First-principles data

Calculations on Cd2Zn2HgSTe4 [P1] with SevenNet-0 (machine-learned potential) yield an average volume per atom of 31.4 Å3/atom.
Calculations on Cu2HgSnS4 [I-42m] (at 8 GPa) with DFT (r2SCAN) yield a volume change of -8.632 %.
Calculations on Ru2CuAg2 [I4/mmm] with hybrid DFT (HSE06) yield a ΔEf of 0.26 eV/atom.
Experimentally, unstrained SnK2Cl6 (Fm-3m) has a volume of 27.45 Å³/atom (diffraction). Calculations on vacancy-ordered double perovskite SnK2Cl6 [Fm-3m] ((001) biaxial strain, ε = -1%) with DFT (PBEsol) yield an average volume per atom of 26.8 Å3/atom.
With Stillinger-Weber (force field), we obtain for Zn4Cd2Se3Te3 [P3m1] a G_VRH of 25.36 GPa, a Hill-averaged Young's modulus of 66.51 GPa, an elastic stiffness c11 of 97.31 GPa, an elastic stiffness c12 of 43.55 GPa, an elastic stiffness c13 of 38.09 GPa and an elastic stiffness c33 of 95.40 GPa.
With DFT (LDA), we obtain for Cu2Rb2Cs2PAs [Pm] a harmonic mean of the directional hole effective masses of 0.971 mₑ.
When N2 (Pa-3) is measured, the optical gap is 8.5 eV (film, 6 K, VUV absorption). Calculations on N [Immm] (under 1.5 GPa) with DD-r²SCANH yield a calculated E_gap of 13.73 eV.
With hybrid DFT (HSE06), we obtain for MoAg2Br6 [R-3] (+1% strain along [11-20], no Poisson relaxation) a net magnetic moment μ of 0.22 μ_B/atom.
With DFT (r2SCAN), we obtain for Nb4Ta5 [Fmmm] (-2.25% axial strain in the [010] direction) a largest Ta–ligand distance in the first coordination shell of 2.877 Å.
With DFT (r2SCAN), we obtain for HfTaCoSi2 [I-4m2] a density of states within about 0.2 eV of the Fermi energy of 0.609 states/eV per atom, a spin polarization near the Fermi level of 26.67 % and a maximum spin magnetic moment on a single atom of 1.537 Bohr magnetons.
With DFT (r2SCAN), we obtain for PbNbTiHf [P4mm] an average volume per atom of 20.1 Å3/atom.
With DFT (r2SCAN), we obtain for Hf2Ni3Si4 [P-3m1] (on the lattice of Ti2Ni3Si4) a density of states within about 0.2 eV of the Fermi energy of 0.391 states/eV per atom.
With PET-OMat-S (machine-learned potential), we obtain for InAlGa4N6 [Cmmm] (+1.6% strain along [001], no Poisson relaxation) (remark: without LO-TO splitting) a maximum zone-center phonon frequency (no LO-TO splitting) of 643 cm-1.
With MS0, we obtain for Pt2Nb3Ti3 [R32] a density of states within about 0.2 eV of the Fermi energy of 0.589 states/eV per atom.
Calculations on Sn2Cu4Ba2SeS5Te2 [P1] with DFT (r2SCAN) yield a calculated direct gap Eg,dir of 0.915 eV.
In experiments on LaScO3 (Pnma), the volume is 13.31 Å³/atom (diffraction). Calculations on LaScO3 [P3m1] with MACE-MPA-0 (machine-learned potential) yield an average volume per atom of 14.3 Å3/atom.
With hybrid DFT (HSE06), we obtain for CoTa [P4/mmm] (fixed TaPd cell) a net magnetic moment μ of 0.79 μ_B/atom.
Calculations on Ge4SPoTe2 [Fmm2] (biaxially strained by +2.4% in the (001) plane, cell otherwise fixed) with PET-MAD-S 1.6 (machine-learned potential) yield a strain-induced change in total energy of 8.359 meV per atom and a mean in-plane normal stress in the tension-positive convention of 1.903 GPa.
Calculations on PdMnSeS3 [Cm] with rev-vdW-DF2 yield an average volume per atom of 17.9 Å3/atom.
Calculations on Cu5Ir [P4/mmm] with hybrid DFT (HSE06) yield a density of states within about 0.2 eV of the Fermi energy of 0.416 states/eV per atom.
With DFT (PBEsol), we obtain for ZnMgCo4Sc2 [Amm2] a density of states within about 0.2 eV of the Fermi energy of 0.807 states/eV per atom.
With DFT (r2SCAN), we obtain for In5N2As3 [Imm2] an average volume per atom of 22.4 Å3/atom.
With DFT (PBEsol), we obtain for Ag2Mn2AsS6 [C2/m] (↑↓↑↓ spin stacking of (001) planes) a volumetric mass density of 4.692 g/cm^3 and a mean nearest-neighbour distance of 2.290 Å.
Calculations on ZnCdMg2Te4 [C2] with SCAN+rVV10 (remark: doubtful: it includes the strain energy of another functional's geometry) yield a ΔEf of -0.69 eV/atom.
With DFT (PBEsol), we obtain for Ni12Pt3Mn [P4/mmm] (fixed MnCo3Ni12 cell) a net magnetic moment μ of 0.61 μ_B/atom.
With hybrid DFT (HSE06), we obtain for CuNi5P [P4/mmm] (remark: doubtful: it includes the strain energy of another functional's geometry) a ΔEf of -0.16 eV/atom.
With DFT (PBEsol), we obtain for SnSc4SiS2 [I-4m2] a calculated E_gap of 0.00 eV.
With DFT (PBEsol), we obtain for Au5Ta [P4/mmm] (-0.75% axial strain in the [100] direction) a density of states within about 0.2 eV of the Fermi energy of 0.459 states/eV per atom, a strain-induced change in total energy of 0.349 meV per atom and a stress along the uniaxial loading direction (positive for tension) of -0.698 GPa.
With GFN1-xTB (tight binding), we obtain for CrNb10 [C2/m] an average volume per atom of 18.2 Å3/atom.
Calculations on AlNaSiSe4 [I-4] with DFT (PBEsol) (remark: doubtful) yield a harmonic mean of the directional hole effective masses of 1.307 mₑ.
With DFT (PBEsol), we obtain for AlCuHf4 [P4/mmm] (fixed Ti4CuAl cell) a calculated E_gap of 0.00 eV.
Calculations on Ta2Hf3C3N2 [I4/mmm] with SevenNet-0 (machine-learned potential) yield a G_VRH of 125.5 GPa, a Hill-averaged Young's modulus of 327.7 GPa, an elastic stiffness c11 of 448.2 GPa, an elastic stiffness c12 of 257.0 GPa, an elastic stiffness c13 of 149.0 GPa and an elastic stiffness c33 of 528.2 GPa.